## fluorite CdF2
DFT (r2SCAN) results
remark: without LO-TO splitting
highest Γ-point phonon frequency: 313 cm⁻¹
measured: highest zone-centre phonon = 315 cm⁻¹ (300 K, Raman scattering)

## NiSb2 (Pnnm)
DFT-PBEsol results
mean atomic volume: 21 Å³ per atom
measured: volume = 19.00 Å³/atom (diffraction)

## tetragonal Hf-Ag-Cd compound Hf2AgCd (#99), biaxially strained by +1.5% in the (001) plane
DFT-PBE results
cell parameter a: 3.247 Å
c: 7.988 Å
volumetric mass density: 11.38 g/cc
average nearest-neighbor distance: 2.984 Å
minimum first-shell coordination distance d_min of Ag: 2.935 Å
largest Ag–ligand distance in the first coordination shell: 3.247 Å

## rock-salt GaAs (Fm-3m)
DFT (LDA) results
mean density of states in a window of roughly ±0.2 eV centred on E_F: 0.579 states/eV per atom
mean Fermi speed: 9.464 10⁵ m/s

## beta-CSi, -2.4% [001] uniaxial strain
DFT-PBEsol results
volumetric mass density: 3.251 g/cc
average nearest-neighbor distance: 1.881 Å
minimum first-shell coordination distance d_min of Si: 1.881 Å
largest Si–ligand distance in the first coordination shell: 1.881 Å
mean lateral strain ε_lat: 0.662 %
measured: unstrained CSi (β, cubic, F-43m): density = 3.21 g/cm³ (theoretical)

## rhombohedral Ru-Pt compound Ru2Pt (#155)
vdW-DF results
mean density of states in a window of roughly ±0.2 eV centred on E_F: 1.251 states/eV per atom

## hexagonal Al2SSe (#187), biaxially strained by +1.5% in the (0001) plane
PBE+D3(BJ) results
remark: doubtful: the result may have an error that comes from the set-up or the analysis
conduction-band effective mass: 0.75 mₑ

## In2Te3 (indium telluride), 2D form, +1.5% in-plane biaxial strain
WC results
mean density of states in a window of roughly ±0.2 eV centred on E_F: 0.407 states/eV per atom

## tetragonal LiLuO2 (lithium lutetium oxide) (#141)
DFT-PBEsol results
mean atomic volume: 11 Å³ per atom

## YCoTeSe (P3m1)
DFT-PBEsol results
mean density of states in a window of roughly ±0.2 eV centred on E_F: 0.782 states/eV per atom
mean Fermi speed: 2.890 10⁵ m/s

## tetragonal BrCs3I2 (#123)
GW (G₀W₀@PBE) results
calculated smallest valence-to-conduction band gap at the same k-point: 6.046 eV

## NbTi2MoC4 (Cmm2)
DFT-PBEsol results
calculated band gap: 0.0 eV

## trigonal Bi3GeSbTe7 (#156), biaxially strained by -1.2% in the (0001) plane
rev-vdW-DF2 results
conduction-band effective mass: 0.11 mₑ

## trigonal Al5As3GaP3 (#156), biaxially strained by +2% in the (0001) plane
PBE0@PBE results
calculated band gap: 2.7 eV

## triclinic FeLa2O6Si (#2)
DFT-PBE results
remark: not the ground state
net magnetization: 0.4 μB per atom

## 2H-AsIn
DFT-PBEsol results
remark: without LO-TO splitting
highest Γ-point phonon frequency: 211 cm⁻¹
measured: AsIn (P63mc): highest zone-centre phonon = 217.2 cm⁻¹ (nanostructure, 78 K, Raman scattering)

## Sn2PtS5Se (P3m1), +0.5% uniaxial strain along [0001]
HSE06@PBE results
calculated smallest valence-to-conduction band gap at the same k-point: 2.009 eV

## orthorhombic FeSe (iron selenide) (#67), biaxially strained by +2.4% in the (001) plane
LAK results
calculated band gap: 0.4 eV

## trigonal B3Ga3N5Sb (#156)
SevenNet-l3i5 (machine-learned potential) results
remark: doubtful: it includes the strain energy of another functional's geometry
formation energy per atom: -0.3 eV atom⁻¹

## Pb3Hg3Zn2Se8 (Cmm2)
hybrid DFT (HSE06) results
calculated band gap: 0.9 eV

## monoclinic Co2O8S3 (#15)
PBE+U results
highest spin magnetic moment among all atomic sites: 2.740 μB

## rhombohedral C3Hf3NTi (#160), biaxially strained by +1% in the (0001) plane
SevenNet-0 (machine-learned potential) results
strain energy per atom: 3.237 meV atom⁻¹
mean in-plane stress σ_∥ (positive = tensile): 4.368 GPa

## tetragonal Pb2ZrNbO6 (lead zirconium niobium oxide) (#123), biaxially strained by +1% in the (001) plane
DFT (r2SCAN) results
mean atomic volume: 14 Å³ per atom

## monoclinic YSc6InN8 (yttrium scandium indium nitride) (#12)
PET-OMat-S (machine-learned potential) results
lowest q = 0 optical phonon frequency ν_opt (minus sign if imaginary): 123.7 cm⁻¹

## orthorhombic MgSnO2 (magnesium tin oxide) (#74), +1% [010] uniaxial strain
HSE06@PBE results
calculated band gap: 2.4 eV

## rhombohedral perovskite AlBiO3, -3% (0001) biaxial strain, out-of-plane dimension fixed
RPBE results
calculated band gap: 2.9 eV

## tetragonal Fe-Co-Ag compound Fe2Co3Ag3 (#99)
PET-OMat-S (machine-learned potential) results
incompressibility: 122 GPa

## CdMnS2 (Cm), +2.4% uniaxial strain along [100]
DFT-PBE results
net magnetization: 0.0 μB per atom

## tetragonal Ru-Co-Al compound RuCoAl2 (#123)
DFT-PBEsol results
c13: 144.0 GPa
c33: 341.6 GPa
c44: 134.0 GPa
ν_VRH: 0.258
aggregate compressional wave velocity V_P: 7.065 km s⁻¹
isotropic aggregate V_S: 4.037 km s⁻¹

## orthorhombic BaCaZr2O6 (barium calcium zirconium oxide) (#38)
MACE-MPA-0 (machine-learned potential) results
mean atomic volume: 15 Å³ per atom

## trigonal AlInNSb (#156)
PET-OMat-S (machine-learned potential) results
formation energy per atom: 0.0 eV atom⁻¹

## trigonal CdZn3S4 (cadmium zinc sulfide) (#156), biaxially strained by -1.5% in the (0001) plane
DFT-PBEsol results
cell parameter a: 3.800 Å
c: 25.76 Å
volumetric mass density: 4.504 g/cc
average nearest-neighbor distance: 2.331 Å
minimum first-shell coordination distance d_min of S: 2.302 Å
largest S–ligand distance in the first coordination shell: 2.500 Å